First-principles data

Rb2CrF5 (P4/mmm), +4.5% biaxial strain in the (001) plane by PBEsol+SOC → net magnetic moment μ 0.00 μ_B/atom
MgPbSeS (P1, #1) by r2SCAN+rVV10 (remark: doubtful) → me* 0.53 m_e
AgCu₂Sn₂ (P-6m2, #187) by MS0 → cell volume per atom 18.8 Å^3/atom
TiNi₄Ga (Cmmm, #65) by DFT (PBEsol) → heat of formation -0.31 eV/atom
PbSi₅C₂ (Amm2, #38) by PET-OMAD-S (machine-learned potential) → heat of formation 0.45 eV/atom
monoclinic WP₂, +1.5% biaxial strain in the (100) plane by hybrid DFT (HSE06) → cell volume per atom 14.8 Å^3/atom [measured: unstrained WP2 (C2/m): volume 14.60 Å³/atom (diffraction)]
Pb2Fe2OS2F2 (I4/mmm), -3% biaxial strain in the (001) plane by r2SCAN+rVV10 → maximum local spin moment 3.357 μ_B
NbNiPt₂ (Pmmn, #59) by N12 → average DOS within approximately ±0.2 eV of the Fermi level 0.504 states/eV per atom